Simulation summary

Compound  Symmetry  System  experiment  Functional  Remark  Result
Cs4CrTe4  I-42m  (110) surface, 21.2 Å film  -  BEEF-vdW  -  largest local spin magnetic moment μ_spin 2.388 μ_B
monoclinic ordered Hg0.2Zn0.8S0.4Te0.6  Cm  (010)-oriented surface, 8.3 Å thick film  -  r²SCAN+SOC  doubtful: it includes the strain energy of another functional's geometry  surface energy per unit area 0.3 J m⁻²
trigonal niobium(II) sulfide  P-3m1  -  -  r2SCAN meta-GGA  -  mean density of states in a window of roughly ±0.4 eV centred on EF 0.604 states/eV per atom
Pd2Au3CuSn6  C2/m  (110) surface, 4.1 Å film  -  HSE06 hybrid DFT  doubtful: it includes the strain energy of another functional's geometry  surface energy per unit area 0.7 J m⁻²
RbBS2  -  (11-20) film, about 8 Å thick, with Cs for the outermost Rb  -  DFT (PBEsol)  -  avg. NN distance rNN 2.171 Å; out-of-plane distance between the outermost atoms 6.827 Å; distance from a substituted site to the nearest host atom in the film 3.241 Å
tetragonal cadmium(II) selenide  P42/mnm  -  CdSe (P63mc): volume 28.05 Å³/atom (diffraction)  GAM  -  atomic volume 33 A^3/atom
orthorhombic nickel bismuthide  Cmcm  (100)-oriented surface, 5.5 Å thick film  bulk NiBi (B8_1, P63/mmc): band gap 0 eV (a metal, no gap)  DFT (PBEsol)  -  calculated energy gap 0.0 eV
tetragonal Rb2SeF4Br2  I4/mmm  neutral bromine vacancy defect, 36-atom supercell  -  r²SCAN+D3(BJ)-ATM  -  cell spin magnetic moment 1 μ_B; largest local spin magnetic moment μ_spin 0.272 μ_B
monoclinic TiMoGe4  C2/m  -  -  DFT-LDA  -  mean density of states in a window of roughly ±0.4 eV centred on EF 0.395 states/eV per atom
hexagonal La3AuGa3Ge2  P-62m  (10-10)-oriented surface, 12.6 Å thick film  -  vdW-DF2  -  work function Φ 2.4 eV
orthorhombic CaRuGa2  Pnma  (100)-oriented surface, 7.3 Å thick film  -  HSE06 hybrid DFT  doubtful  calculated smallest direct gap 0.211 eV
tetragonal Y3Sc4N7  I4mm  -  -  HSE06 hybrid DFT  -  E_form -1.9 eV/atom
monoclinic Sr2HfPbO6  P21/c  -  -  TASK  doubtful  hole conductivity effective mass (directional harmonic mean) 1.107 m0
NbRuCo4  F-43m  Zr substituting for Nb, 1 in 4  -  DFT (PBEsol)  -  substitution energy E_sub -0.4 eV
cubic barium silicide  P4332  substitutional nickel on the silicon site, 1-in-16 replacement  -  PET-OMat-S (machine-learned potential)  -  substitution energy E_sub -0.6 eV
TiNb2Ru3  P4/mmm  (110) surface, 4.3 Å film  -  DFT (PBEsol)  -  mean density of states in a window of roughly ±0.2 eV centred on EF 0.843 states/eV per atom
tetragonal Zr2PdZn2  P4/mbm  -  -  MACE-MPA-0 (machine-learned potential)  doubtful: it relaxed to a cell whose proportions differ from the given one's by over 8%  E_form -0.4 eV/atom
orthorhombic Pd6NiAl2  Fmmm  -  -  DFT (PBEsol)  -  mean density of states in a window of roughly ±0.2 eV centred on EF 0.585 states/eV per atom; Hill-averaged shear modulus GH 60.11 GPa; Hill Young's modulus EH 163.1 GPa; ν_VRH 0.356; longitudinal wave velocity of the polycrystalline aggregate 5.170 km/s; transverse elastic wave velocity in the polycrystal 2.443 km/s
rhombohedral CoPtNi5  R3m  -  -  DFT-LDA  -  net spin moment 0.7 μ_B/atom
tetragonal La9ScSn2  P4/mmm  neutral lanthanum vacancy defect (site 3 of 4), 24-atom supercell  -  r²SCAN+SOC  -  mean density of states in a window of roughly ±0.4 eV centred on EF 1.285 states/eV per atom
tetragonal ordered Ba2As0.5P0.5  P4/mmm  -  -  r²SCAN+D3(BJ)  -  mean density of states in a window of roughly ±0.2 eV centred on EF 0.604 states/eV per atom
cubic YScZnIn  F-43m  (110)-oriented surface, 10.0 Å thick film  -  HSE12s  -  mean density of states in a window of roughly ±0.2 eV centred on EF 0.699 states/eV per atom
CdHg4Se2Te3  R3m  -  -  MACE-MPA-0 (machine-learned potential)  -  bulk modulus B0 37 GPa
Y3Si  -  thin (010)-oriented layer, thickness of about 14 Å, with substitution of the outermost Y by Lu  -  rev-vdW-DF2  -  calculated energy gap 0.0 eV
monoclinic Mg7YZn5  Cm  neutral zinc-on-magnesium antisite (next to 7 Mg, 1 Y and 6 Zn), 26-atom host supercell, chemical potentials taken from the elemental phases  -  r²SCAN-L  doubtful: it includes the strain energy of another functional's geometry  formation energy E_f 0.2 eV
LaCo2SiP  I4mm  (100) surface, 7.9 Å film  -  DFT-LDA  -  mean density of states in a window of roughly ±0.2 eV centred on EF 0.626 states/eV per atom; largest local spin magnetic moment μ_spin 0.000 μ_B
Cu3Si  Pm-3m  (111) surface, 10.4 Å film  -  DFT-LDA  doubtful: it includes the strain energy of another functional's geometry  surface energy per unit area 1.5 J m⁻²
monoclinic PtNi3  C2/m  (010)-oriented surface, 3.9 Å thick film  -  PBEsol+SOC  -  mean density of states in a window of roughly ±0.2 eV centred on EF 1.801 states/eV per atom; largest local spin magnetic moment μ_spin 0.840 μ_B; largest single-atom μ_orb (magnitude) 0.202 μ_B
tetragonal Ta3B2  P4/mbm  substitutional iron on the tantalum site (12-fold site), 1-in-18 replacement  -  OFR2  doubtful: it includes the strain energy of another functional's geometry  substitution energy E_sub 0.6 eV
MgGaSnN3  Cc  neutral Ga vacancy, 36-atom cell  -  r²SCANh  -  calculated largest spacing between adjacent energy levels near the Fermi level 1.356 eV; calculated HOMO-LUMO gap 1.356 eV; cell spin magnetic moment 3 μ_B; largest local spin magnetic moment μ_spin 0.725 μ_B
monoclinic RbAgO2  C2/c  (100)-oriented surface, 6.5 Å thick film  -  DFT (PBEsol)  -  ionization potential (IP) 3.1 eV
Ca2LaAg2Ge2  R-3m  -  -  r²SCAN+SOC  doubtful: it includes the strain energy of another functional's geometry  E_form -0.5 eV/atom